Computed values

In the lab, P (Cmce) at ambient pressure shows a volume of 19.03 Å³/atom (293 K, diffraction). HSE06+D3 gives rhombohedral P (phosphorus) (space group No. 166) (at 6 GPa) an atomic volume of 18.8 Å^3/atom.
As measured, Kr (solid, Fm-3m) at ambient pressure has an electron mass of 0.5 m_e (from Wannier series of methyl iodide impurity, impurity absorption spectra). TASK gives Kr (space group Fm-3m) (at 3 GPa) a CBM effective mass of 0.42 m_0.